DFT results

Calculations on Ru3Rh4 [C2/m] with DFT-LDA yield a calculated band gap of 0.0 eV.
With r2SCAN+rVV10, we obtain for Mo1 Pd1 S6 Ti1 [#8] a calculated band gap of 0.0 eV.
With DFT (PBE), we obtain for the (111) face of L12 AuPd₃ (9.1 Å film) a calculated band gap of 0.0 eV.
Calculations on Ge2 S3 Sb2 Se2 [#8] with DFT (PBE) (remark: doubtful) yield a calculated band gap of 0.2 eV.
With PBE+D3, we obtain for the (11-20) face of ordered In₀.₈Ga₀.₂P₀.₄As₀.₆ [#160] (6.3 Å film) a calculated band gap of 0.5 eV.
With HSE06@PBE, we obtain for CdI2-type SnSe₂ a calculated band gap of 0.9 eV. Measurements on it find a band gap of 1.0 eV (CdI2 type (C6), indirect).
With DFT (PBE), we obtain for the (10-10) face of wurtzite ZnO (11.4 Å film) a calculated band gap of 0.9 eV. Measurements on bulk ZnO (P63mc) find a band gap of 3.37 eV (powder, 10 K, photoluminescence).
With HSE06 hybrid DFT, we obtain for the (10-10) surface of Al6As5P [P31m] (18.1 Å film) a calculated band gap of 2.2 eV.
Calculations on the (11-20) face of Ga1 H1 Si1 Sr1 [#156] (8.4 Å film) with HSE06@PBE yield a calculated band gap of 1.1 eV.
With HSE06+D3(BJ), we obtain for the (10-10) face of K2 O7 Pb2 Si2 [#147] (14.9 Å film) a calculated band gap of 4.2 eV.
With HSE06@PBE, we obtain for the (110) surface of HfSiO4 [I41/amd] (9.4 Å film) a calculated band gap of 6.1 eV. In the lab, bulk HfSiO4 (amorphous) shows a band gap of 6.0 eV.
Calculations on Hf1 O2 [#137] with PBEsol+U yield a calculated band gap of 4.6 eV. In the lab, Hf1 O2 (amorphous) shows a band gap of 5.7 eV (electron energy loss spectroscopy).
With rSCAN, we obtain for Cl3 Y1 [#12] a calculated band gap of 5.0 eV.
Calculations on γ-Ge3N4 [Fd-3m] with PBEsol+D3 yield a calculated band gap of 1.9 eV.
With LAK, we obtain for Hf2SnS3Se3 [Cm] a calculated band gap of 0.8 eV.
Calculations on Cd1 Hg1 Mg1 Te3 [#44] with HSE06 hybrid DFT yield a calculated band gap of 1.5 eV.
Calculations on the (11-20) face of Cl1 Li4 P1 [#166] (4.2 Å film) with PBE0@PBE yield a calculated band gap of 3.1 eV.
Calculations on Cs3 I9 Pb2 Sn1 [#164] with r2SCAN meta-GGA yield a calculated band gap of 1.3 eV.
With DFT-LDA, we obtain for ordered Ba₀.₅Sr₀.₅FI [#11] a calculated band gap of 3.8 eV.
With HSE06@PBE, we obtain for Bi1 Cs1 F6 [#148] a calculated band gap of 5.4 eV.
Calculations on ordered AlP₀.₆As₀.₄ [#44] with HSE06@PBE yield a calculated band gap of 2.1 eV.
Calculations on a 2D sheet of Pd1 Pt1 S2 Te2 with HSE06@PBE yield a calculated band gap of 1.9 eV.
With DFT (PBEsol), we obtain for HfGeO4 [Cmmm] a calculated band gap of 1.2 eV.
With HSE06@PBE, we obtain for the (001) face of reidite (ZrSiO₄) (10.6 Å film) a calculated band gap of 6.1 eV. Experimentally, bulk ZrSiO4 (I41/amd) has a band gap of 7.1 eV (estimate from synchrotron-excited luminescence spectra).